Computed values

RPBE predicts that ScAg2 in I4/mmm has a formation energy from the elements of -0.29 eV per atom.

PBE gives WAl4 in Cm a formation energy from the elements of -0.15 eV per atom.

r2SCAN predicts that C14 TiCr2 in P63/mmc has a formation energy from the elements of 0.10 eV per atom.

PBE predicts that Bi2O2Se in I4/mmm has a formation energy from the elements of -0.95 eV per atom. Experiment gives it a formation enthalpy of -438 kJ/mol (give or take 0.035, at 298 K, from decomposition pressures).